Computed values

* vanadium chromium boride (V2CrB6) (space group #191): r2SCAN+SOC density of states within about 0.2 eV of the Fermi level 0.390 states/eV per atom, largest spin moment on one atom 1.863 μB, largest orbital moment on one atom, in size 0.012 μB
* yttrium palladium copper silicide (YPd4Cu2Si) (space group #166), +0.75% biaxial strain in the (0001) plane: WC density of states within about 0.2 eV of the Fermi level 0.469 states/eV per atom
* Sc-Ru-Ir-Pb compound Sc3RuIr2Pb3 (space group #189): vdW-DF-cx (remark: doubtful) density of states within about 0.2 eV of the Fermi level 0.518 states/eV per atom
* KTcCl6 (space group R-3m), +1.12% shear strain between [1-100] and [11-20]: r2SCAN meta-GGA density of states within about 0.2 eV of the Fermi level 1.373 states/eV per atom, energy relative to the unstrained cell 0.020 meV/atom, shear stress 0.025 GPa
* SrCaPd2Sn4Si2 (space group C2), on the lattice of SrCaPd2Ga4Si2: HSE06 hybrid DFT density of states within about 0.2 eV of the Fermi level 0.317 states/eV per atom
* ε-Cu3Sn (space group Pmmn), +4.5% shear strain between [010] and [100]: r2SCAN meta-GGA density of states within about 0.2 eV of the Fermi level 0.256 states/eV per atom, energy relative to the unstrained cell 5.692 meV/atom, shear stress 2.782 GPa
* Zn-Au-Ga compound ZnAu2Ga (space group #194): SCAN density of states within about 0.2 eV of the Fermi level 0.178 states/eV per atom
* TaN (space group P-62m), +3% uniaxial strain along [1-100]: HSE06 hybrid DFT (remark: doubtful: the average over energy may be far from the value at the Fermi level itself, and can even change the other way) density of states within about 0.2 eV of the Fermi level 0.067 states/eV per atom
* 1T-NbS2, +2.4% uniaxial strain along [1-100]: HSE06+D3(BJ) density of states within about 0.2 eV of the Fermi level 0.477 states/eV per atom, mean Fermi velocity 5.857 10⁵ m/s
* CoNiW2P4 (space group P-3m1), at 1.5 GPa: DFT (PBEsol) density of states within about 0.2 eV of the Fermi level 0.316 states/eV per atom
* aluminum hafnium vanadium nitride (Al2HfVN4) (space group #160): v2-sregTM density of states within about 0.2 eV of the Fermi level 0.219 states/eV per atom
* Pd-Sn compound PdSn4 (space group #68): LAK (remark: doubtful) density of states within about 0.2 eV of the Fermi level 0.363 states/eV per atom
* Ca2SnPbAsP (space group #99), +2% biaxial strain in the (001) plane: DFT (PBEsol) density of states within about 0.2 eV of the Fermi level 0.243 states/eV per atom, energy relative to the unstrained cell 7.383 meV/atom, mean in-plane stress, positive in tension 2.194 GPa
* barium strontium rhodium germanide (BaSrRhGe) (space group #160), -1% biaxial strain in the (0001) plane: optB88-vdW density of states within about 0.2 eV of the Fermi level 0.993 states/eV per atom
* lanthanum manganese silicide (LaMnSi2) (space group #63): r2SCAN meta-GGA (remark: doubtful: the cell isn't fully relaxed) density of states within about 0.2 eV of the Fermi level 0.528 states/eV per atom, spin polarisation near the Fermi level -9.36 %, largest spin moment on one atom 3.279 μB; vs observed: ordered moment = 2.07 μB (for Mn, 2 K, neutron powder diffraction)
* C40 TiSi2 (space group #180), -2% biaxial strain in the (10-10) plane: HISS density of states within about 0.2 eV of the Fermi level 0.281 states/eV per atom, energy relative to the unstrained cell 16.17 meV/atom, mean in-plane stress, positive in tension -9.964 GPa
* La-Ni-Ga compound LaNiGa3 (space group #107), -0.75% uniaxial strain along [001]: DFT (PBEsol) density of states within about 0.2 eV of the Fermi level 0.491 states/eV per atom, energy relative to the unstrained cell 0.387 meV/atom, uniaxial stress, positive in tension -0.710 GPa
* silver indium antimonide (AgInSb) (space group #107): MS-B86bl density of states within about 0.2 eV of the Fermi level 0.449 states/eV per atom, mean Fermi velocity 8.643 10⁵ m/s
* vanadium niobium carbide (VNbC2) (space group #187), at 5 GPa: r2SCAN meta-GGA density of states within about 0.2 eV of the Fermi level 0.515 states/eV per atom, mean Fermi velocity 3.752 10⁵ m/s
* CaIrInSn (space group Cmc21), at 2 GPa: OFR2 density of states within about 0.2 eV of the Fermi level 0.441 states/eV per atom
* Fe-Co-Pt compound Fe3Co3Pt2 (space group #69): r2SCAN meta-GGA (remark: doubtful: it relaxed to a cell whose proportions differ from the given one's by over 8%) density of states within about 0.2 eV of the Fermi level 0.667 states/eV per atom, spin polarisation near the Fermi level -62.36 %, largest spin moment on one atom 3.220 μB
* MnIn2 (space group P4/mmm): DFT (PBEsol) density of states within about 0.2 eV of the Fermi level 0.600 states/eV per atom, mean Fermi velocity 4.640 10⁵ m/s, spin polarisation near the Fermi level -21.63 %, shear modulus (Hill average) 47.82 GPa, Young's modulus (Hill average) 119.4 GPa, elastic constant C11 156.9 GPa
* Cu2GeTe3 (space group Imm2), -0.5% uniaxial strain along [001]: MS1 density of states within about 0.2 eV of the Fermi level 0.164 states/eV per atom
* ZrTa3Al2 (space group Fmm2), on the lattice of ZrTa3Ga2: DFT (PBEsol) density of states within about 0.2 eV of the Fermi level 0.475 states/eV per atom